Q: What does MACE-MPA-0 (machine-learned potential) give for U3Os2NiAl3 [P-62m, #189] (remark: without LO-TO splitting)?
A: The ω_max(Γ) is 325 cm^-1.

Q: What does LDA give for CO2 (carbon dioxide) [P42/mnm, #136] (under an applied pressure of 4 GPa)?
A: The atomic volume is 10.1 Å^3/atom.
Experiment gives CO2 (Pa-3) at ambient pressure a volume of 14.82 Å³/atom (150 K, diffraction).

Task: estimate the HSE06 result for HfCuSi2 [P4/nmm, #129].
Answer: bulk elastic modulus 141 GPa

Q: What does PBEsol+DMFT give for μ-Mo6Co7 (under an applied pressure of 3 GPa)?
A: The calculated band gap E_g is 0.00 eV.

Task: estimate the HSE06 result for AgCNSe [Pnnm, #58] (under biaxial strain of -2.4% in the (010) plane).
Answer: calculated band gap E_g 3.14 eV

Task: estimate the r²SCAN result for La2ScAlO6 [I4/m, #87].
Answer: calculated band gap E_g 4.00 eV

Q: What does rev-vdW-DF2 give for ordered Ta0.5Nb0.5S2 [Pm, #6]?
A: The atomic volume is 19.3 Å^3/atom.

Q: What does SevenNet-0 (machine-learned potential) give for MoRh6Ga [P4/mmm, #123] (remark: without LO-TO splitting)?
A: The ω_max(Γ) is 216 cm^-1.

Q: What does LDA give for 1T-PtSe2 [P-3m1] (-1% uniaxial strain along [11-20])?
A: The near-Fermi-level density of states (DOS, window half-width ≈ 0.2 eV) is 0.280 states/eV per atom, the average band velocity magnitude at E_F is 4.567 10⁵ m/s, the energy difference ΔE with respect to the unstrained lattice is 0.767 meV per atom and the axial stress under uniaxial loading (tensile positive) is -1.203 GPa.

Q: What does r²SCAN give for CoPt2Pd5 [I4/mmm, #139]?
A: The highest spin magnetic moment among all atomic sites is 2.349 μB.

Q: What does rev-vdW-DF2 give for SbGaSe2Te [Cm]?
A: The formation enthalpy is -0.25 eV per atom.

Q: What does EV93 give for C4Cl4S3 [P-1, #2] (under an applied pressure of 2 GPa)?
A: The hole eff. mass (directional harmonic avg.) is 3.532 mₑ.

Q: What does r²SCAN give for Ta2CoSi2 [P4/mbm, #127]?
A: The atomic volume is 14.0 Å^3/atom.

Task: estimate the PET-OMat-S (machine-learned potential) result for WMo3TiC5 [Amm2, #38].
Answer: G_H 189.4 GPa, VRH-averaged elastic modulus E 473.6 GPa, polycrystalline Poisson's ratio ν (Hill average) 0.250, polycrystalline longitudinal elastic wave velocity v_l 7.869 km s⁻¹, transverse sound velocity v_t of the polycrystalline aggregate 4.543 km s⁻¹ and Θ_D (elastic) 686.0 K

Task: estimate the PBEsol+DMFT result for NbPtSTe3 [P3m1, #156].
Answer: largest lasting magnetic moment of any d shell in the paramagnetic regime 0.421 μB, largest instantaneous d-shell moment m_inst 1.780 μB and m*/m_band 1.236

Q: What does r²SCAN give for Cs3K2AuP2 [R-3m]?
A: The electron effective mass is 0.56 mₑ.

Task: estimate the HSE06+D3(BJ) result for C6H22F4N2Sn [P-1, #2] (remark: doubtful: it includes the strain energy of another functional's geometry).
Answer: formation enthalpy -0.59 eV per atom

Task: estimate the r²SCAN+SOC result for Au6In5 [C2/m] (-4.5% uniaxial strain along [100]).
Answer: near-Fermi-level density of states (DOS, window half-width ≈ 0.4 eV) 0.322 states/eV per atom

Task: estimate the SevenNet-0 (machine-learned potential) result for CaB4O7 [Cmcm] (+2.4% biaxial strain in the (001) plane).
Answer: energy difference ΔE with respect to the unstrained lattice 10.04 meV per atom and mean in-plane stress σ_∥ (positive = tensile) 7.296 GPa

Task: estimate the SevenNet-0 (machine-learned potential) result for Li2YScSe4 [P2/m, #10].
Answer: formation enthalpy -1.65 eV per atom

Q: What does r²SCAN give for CrFe5Tl2 [I4/mmm, #139] (remark: doubtful)?
A: The atomic volume is 15.3 Å^3/atom.

Task: estimate the vdW-DF-cx result for MnS2 (manganese disulfide) [P-3m1, #164].
Answer: atomic volume 16.6 Å^3/atom
When MnS2 (Pa-3) is measured, the volume is 18.76 Å³/atom (diffraction).

Q: What does PBEsol give for TaRh2 [Immm]?
A: The formation enthalpy is -0.42 eV per atom.

Q: What does r²SCAN give for Pb2MgZnS4 [Pmm2] (on the lattice of Pb2MgSnS4)?
A: The calculated band gap E_g is 1.16 eV.